Computed values

crystal & symmetry & expt. & functional & remark & result \\
\hline
AlAu₆Ba & R-3m & - & r²SCAN & - & occupation n_5p per Ba atom 6.0; centroid of the occupied Ba 5p PDOS (EF = 0) -13.63 eV; occupation n_5d per Au atom 9.8; centroid of the occupied Au 5d PDOS (EF = 0) -4.34 eV; occupation n_3p per Al atom 2.4; centroid of the occupied Al 3p PDOS (EF = 0) -3.92 eV \\
AlSc₂Na₃O₆ & C2/m & - & r²SCAN & - & bandgap (r2SCAN, SOC not included) 4.87 eV \\
Pt₆FeMg & P4/mmm & - & r²SCAN & - & incompressibility 225 GPa \\
CsCoCl3 & P63/mmc & ordered moment 3.11 μB (for Co, extrapolated to 0 K, by neutron diffraction, on a single crystal) & HSE06 & - & magnitude of the largest Co magnetic moment within atomic spheres 2.68 μB \\
Sn₂NaIBr₄ & C2/m & - & r²SCAN+rVV10 & - & me* along b 0.35 m₀; me* at 12° from the ab-plane normal 0.50 m₀; electron m* at 12° relative to the a axis 1.6 m₀ \\
C₉H₉ClN₂O₂ & P-1 & - & r²SCAN+rVV10 & - & m*_DOS (electrons) 5.4 m₀; effective density of states in the conduction band at room temperature 3.1e+20 per cm³; CB1–CB2 separation 0.05 eV; hole eff. mass 3.6 m₀; mdh* 4.3 m₀; effective density of states in the valence band at room temperature 2.2e+20 per cm³ \\
A-site-ordered perovskite Fe₄Cu₃TmO₁₂ & Im-3 & - & HSE06 & 4f moments left out & magnitude of the largest Fe magnetic moment within atomic spheres 3.97 μB \\
C18H20MnN4O8 & P-1 & - & r²SCAN+rVV10 & - & occupation n_2p per N atom 3.2; nitrogen 2p band centre (filled states only, valence band top at zero) -5.37 eV; occupation n_1s per H atom 0.6; hydrogen 1s band centre (filled states only, valence band top at zero) -7.47 eV; occupation n_3d per Mn atom 5.2; manganese 3d band centre (filled states only, valence band top at zero) -1.79 eV \\
AmCaBa₂O₆ & P2₁/c & - & HSE06 & - & calculated direct gap Eg^dir 2.39 eV \\
GaRh₄Y₂Ge₃ & P-4m2 & - & r²SCAN & - & Bader volume averaged over Y sites 15.4 Å^3; Bader volume averaged over Rh sites 20.3 Å^3; Bader volume averaged over Ga sites 14.3 Å^3; Bader volume averaged over Ge sites 16.3 Å^3 \\
C₁₁H₁₁NO₄ & P2₁ & - & r²SCAN+rVV10 & - & V/N 9.0 Å^3/atom \\
AgSeS₂O₈ & C2/m & - & HSE06 & - & calculated energy gap 1.68 eV \\